Simulation summary

Calculations on β-tin silicon with PBEsol yield a lattice constant a of 4.764 Å and a lattice constant c of 2.647 Å.

As measured, KInTe2 (I4/mcm) has a = 8.598, c = 7.312 Å (296 K, diffraction). With PBEsol, we obtain for the potassium indium telluride KInTe2 [I4/mcm] a lattice constant a of 8.535 Å, a lattice constant c of 7.254 Å, a density of 5.143 g/cm³, a mean distance to the nearest neighbour of 3.020 Å and a mean distance from In to its 4 nearest neighbours of 2.818 Å.

Experiment gives ZrTiO4 (orthorhombic, Pbcn) a density of 5.15 g/cm³ (theoretical density from unit cell). With PBEsol, we obtain for ZrTiO4 [Pmn21] a lattice constant a of 3.896 Å, a lattice constant b of 6.241 Å, a lattice constant c of 9.275 Å, a density of 2.991 g/cm³, a mean distance to the nearest neighbour of 1.885 Å and a shortest distance between two atoms of 1.792 Å.

Calculations on S substituting for O (next to 1 Cd and 3 Zn) in CdZnO2 [P3m1] (1 in 18) with PBEsol yield a lattice constant a of 3.418 Å, a lattice constant c of 5.652 Å, a mean distance from the doped site to its 4 nearest neighbours of 2.355 Å and a change in volume per atom of 2.589 %.

Calculations on Ge2NbSi2Ti [C2] with PBE yield a lattice constant a of 4.934 Å, a lattice constant b of 8.524 Å, a lattice constant c of 5.021 Å, a density of 6.168 g/cm³, a mean distance to the nearest neighbour of 2.598 Å and a β of the conventional cell of 119.2 °.

Calculations on the lithium hafnium tungsten oxide Li2HfWO6 [C2] with PBE yield a lattice constant a of 5.120 Å, a lattice constant b of 9.790 Å, a lattice constant c of 5.130 Å, a density of 6.222 g/cm³, a mean distance to the nearest neighbour of 1.979 Å and a mean distance from W to its 6 nearest neighbours of 1.946 Å.

Calculations on the Co_Fe defect in tetragonal Ba-122 [I4/mmm] (10% Co-doped) with PBEsol yield a lattice constant a of 3.897 Å, a lattice constant c of 12.40 Å, a mean distance from the doped site to its 4 nearest neighbours of 2.300 Å and a change in volume per atom of -0.055 %.

Calculations on the S_Br defect in zinc-blende cuprous bromide (1 out of 16) with r2SCAN yield a lattice constant a of 5.631 Å, a mean distance from the doped site to its 4 nearest neighbours of 2.162 Å and a change in volume per atom of -1.352 %.

With r2SCAN, we obtain for MgZnGeO4 [Imma] a lattice constant a of 5.837 Å, a lattice constant b of 5.899 Å and a lattice constant c of 8.291 Å.

In the lab, Ba3Cd2Sb4 (C2/m) shows a = 17.835, b = 4.867, c = 7.684 Å (120 K, X-ray diffraction, on the paper's own axes). With PBE, we obtain for the barium cadmium antimonide Ba3Cd2Sb4 [C2/m] a lattice constant a of 18.13 Å, a lattice constant b of 4.933 Å, a lattice constant c of 7.823 Å, a density of 5.753 g/cm³, a mean distance to the nearest neighbour of 3.138 Å and a β of the conventional cell of 112.0 °.

With r2SCAN, we obtain for the Si_Al defect in rock-salt aluminum nitride (1 out of 27) a lattice constant a of 4.043 Å, a mean distance from the doped site to its 6 nearest neighbours of 2.037 Å and a change in volume per atom of 0.704 %.

Calculations on CGeSi2 [P63mc] with PBEsol yield a lattice constant a of 3.436 Å, a lattice constant c of 11.86 Å, a density of 3.857 g/cm³, a mean distance to the nearest neighbour of 2.039 Å and a shortest distance between two atoms of 1.914 Å.

When AlP (F-43m) is measured, a = 5.43 Å (zincblende (B3)) and the density is 2.4 g/cm³ (cubic, 300 K). With PBE, we obtain for B3 aluminium phosphide a lattice constant a of 5.505 Å, a density of 2.307 g/cm³, a mean distance to the nearest neighbour of 2.384 Å and a mean distance from P to its 4 nearest neighbours of 2.384 Å.

With PBE, we obtain for the Pb_Sb defect in cubic SbTi3 (1 out of 8) a lattice constant a of 5.229 Å, a mean distance from the doped site to its 12 nearest neighbours of 2.974 Å and a change in volume per atom of 0.617 %.

With PBEsol, we obtain for a sheet of niobium tungsten sulfide NbWS4 a lattice constant a of 3.231 Å, a lattice constant b of 5.611 Å, a mean distance to the nearest neighbour of 2.411 Å, a height between the outermost atoms of 3.131 Å and a mean distance from S to its 3 nearest neighbours of 2.427 Å.

Calculations on the As_Si defect in GeSiW [I4mm] (1 out of 9) with PBEsol yield a lattice constant a of 3.260 Å, a lattice constant c of 8.047 Å, a mean distance from the doped site to its 10 nearest neighbours of 2.691 Å and a change in volume per atom of 0.912 %.

With PBEsol, we obtain for RuCo3Ni2 intermetallic [P3m1] a lattice constant a of 2.526 Å, a lattice constant c of 11.95 Å, a density of 9.935 g/cm³, a mean distance to the nearest neighbour of 2.443 Å and a shortest distance between two atoms of 2.420 Å.

Calculations on the gallium aluminum oxide GaAlO3 [Cc] with r2SCAN yield a lattice constant a of 9.835 Å, a lattice constant b of 5.595 Å, a lattice constant c of 5.001 Å, a density of 3.493 g/cm³, a mean distance to the nearest neighbour of 1.739 Å and a β of the conventional cell of 90.89 °.

With PBEsol, we obtain for the Se_Sb defect in hexagonal rubidium antimonide [P63/mmc] (1 out of 6) a lattice constant a of 6.264 Å, a lattice constant c of 11.14 Å, a mean distance from the doped site to its 11 nearest neighbours of 3.908 Å and a change in volume per atom of -0.679 %.

With r2SCAN, we obtain for the Sb_Sn defect (site 1 of 2) in a sheet of tantalum tin selenide TaSn3Se8 (1 out of 6) a lattice constant a of 6.685 Å, a lattice constant b of 7.650 Å, a height between the outermost atoms of 3.453 Å, a mean distance from the doped site to its 6 nearest neighbours of 2.812 Å and a change in area per atom of 0.537 %.

Calculations on the Ga_Sn defect in Mg6HgSn intermetallic [P4/mmm] (1 out of 4) with PBE yield a lattice constant a of 4.437 Å, a lattice constant c of 8.912 Å, a mean distance from the doped site to its 12 nearest neighbours of 3.112 Å and a change in volume per atom of -0.994 %.

With PBE, we obtain for the Pb_Mg defect in Li2Mg intermetallic [Cmcm] (1 out of 12) a lattice constant a of 4.851 Å, a lattice constant b of 10.31 Å, a lattice constant c of 4.882 Å, a mean distance from the doped site to its 14 nearest neighbours of 3.135 Å and a change in volume per atom of -0.617 %.

Calculations on MoSi2-type AlAu2 with PBEsol yield a lattice constant a of 3.331 Å, a lattice constant c of 8.731 Å, a density of 14.43 g/cm³, a mean distance to the nearest neighbour of 2.724 Å and a shortest distance between two atoms of 2.724 Å.

Experiment gives CaCl2 (Pnnm) a density of 2.15 g/cm³ (given as specific gravity). Calculations on CaCl2 [Fm-3m] with PBEsol yield a lattice constant a of 6.631 Å, a density of 2.529 g/cm³, a mean distance to the nearest neighbour of 2.871 Å and a mean distance from Cl to its 4 nearest neighbours of 2.871 Å.